Calculated properties

rock-salt ZnTe (space group Fm-3m)
functional: PET-OMat-S (machine-learned potential)
average volume per atom: 24 A^3/atom
experiment: ZnTe (F-43m): volume = 28.22 Å³/atom (diffraction)